Calculated properties

Compound, Symmetry, System, Theory, Remark, Result, expt.
RaAuSeF, P4/nmm, biaxially strained by -1% in the (110) plane, PET-MAD-S 1.6 (machine-learned potential), -, min. optical phonon freq. at Γ (imag. as negative) -56.06 cm-1, -
Mg2Zn2S3Se, P3m1, +1% uniaxial strain along [11-20], LDA, -, ΔE vs. the undeformed cell 0.425 meV/atom; longitudinal stress in uniaxial tension (+) or compression (−) 0.665 GPa, -
AlPS2Se2, P1, -, r²SCAN, -, electron effective mass m* 0.76 mₑ, -
Gd3Na2InS6, C2/m, -, HSE06, -, magnetic moment per atom 1.75 μ_B/atom, -
MgRuCuSi, F-43m, -, SevenNet-0 (machine-learned potential), -, compression modulus 174 GPa, -
Ba3P2O8, R-3m, -, r²SCAN, -, volume per atom 14.7 Å³ per atom, volume = 14.54 Å³/atom (diffraction)
Cr3Co4Zn, R-3m, -, GAM, -, density of states N(E) averaged over approximately E_F ± 0.2 eV 1.204 states/eV per atom; near-E_F spin polarization 61.17 %; maximum spin magnetic moment on a single atom 1.440 μB, -
Mg2Hf4CN, P-3m1, -, optB86b-vdW, -, E_f -0.74 eV/atom, -
C49 ZrSi2, -, -, PBEsol, -, electron-phonon coupling strength λ 0.198; electronic mean free path at room temperature 16.58 nm, -
LaIrSiC, P4/nmm, -, LAK, -, volume per atom 17.7 Å³ per atom, -
Ba3MgAg2, P4/mmm, -, AM05, -, density of states N(E) averaged over approximately E_F ± 0.4 eV 0.924 states/eV per atom, -
HfCuGa5, P4/mmm, -, r²SCAN, doubtful: two programs disagree under PBEsol, unit-cell parameter c 6.476 Å, -
V, Pm-3n, -, r²SCAN, -, volume per atom 13.6 Å³ per atom, V (Im-3m): volume = 13.72 Å³/atom (diffraction)
ordered MgSe0.5Te0.5, P3m1, biaxially strained by -1.5% in the (0001) plane, QSGW, -, theoretical min. direct gap 3.664 eV, -
SnSi2, I41/amd, "+1.6% biaxial strain parallel to (110), zero out-of-plane strain", r²SCAN, -, ΔE vs. the undeformed cell 6.431 meV/atom; mean in-plane normal stress in the tension-positive convention 2.540 GPa, -
Cs2AgPBr6, Fm-3m, -, HSE06, -, E_f -1.04 eV/atom, -
HfRu2Ti, P4/mmm, -, PBEsol, -, E_f -0.72 eV/atom, -
Ir4P4Te3S, R3, biaxially strained by +1.5% in the (0001) plane, HSE06, -, min. optical phonon freq. at Γ (imag. as negative) 103.5 cm-1, -
Mg2Cd4S3Se3, P3m1, -, PBEsol+D3, -, volume per atom 25.0 Å³ per atom, -
rutile-type ZrO2, P42/mnm, -, HSE06, -, theoretical band gap 5.25 eV, ZrO2 (P21/c): band gap = 5.5 eV
γ''-NbNi3, I4/mmm, +2% uniaxial strain along [001], PBEsol, -, min. optical phonon freq. at Γ (imag. as negative) 171.7 cm-1, -
Sr2Ni2Si5Ge, Amm2, -, r²SCAN, -, E_f -0.45 eV/atom, -
Hf3TaN4, P4/mmm, -, SCAN, -, density of states N(E) averaged over approximately E_F ± 0.2 eV 0.282 states/eV per atom, -
Ti3RuCN3, P4mm, -, PBEsol, -, min. optical phonon freq. at Γ (imag. as negative) -80.33 cm-1, -
TiTaO4, I41md, -, OFR2, doubtful: it includes the strain energy of another functional's geometry, E_f -2.98 eV/atom, -
Y3LuO8, Cm, -, r²SCAN, -, E_f -3.23 eV/atom, -
luzonite-type In0.25Ga0.75N, -, uniaxial strain ε = +2% along [110], CAM-B3LYP, -, theoretical band gap 4.92 eV, "In0.25Ga0.75N (alloy, P63mc): band gap = 2.55 eV (film, 105 nm, 295 K, optical transmission)"
K2HgSiS2Se2, C2, -, r²SCAN, -, electron effective mass m* 0.24 mₑ, -
Ti3Nb3W2Al4, I4/mmm, -, r²SCAN-L, -, E_f -0.25 eV/atom, -
In4AlAs4Sb, R3m, -, PET-MAD-S 1.6+D3(BJ) (machine-learned potential), -, volume per atom 28.2 Å³ per atom, -
LiBaP, P-6m2, -, r²SCAN, doubtful, ε(0) 21.2, -
SrLi2GeS2Se2, C2, "+2% biaxial strain in the (001) plane, other dimensions held", r²SCAN+D3(BJ), -, "relative permittivity ε_r (electronic contribution, averaged over directions) 4.812; zero-frequency electronic refractive index (directional average) 2.194", -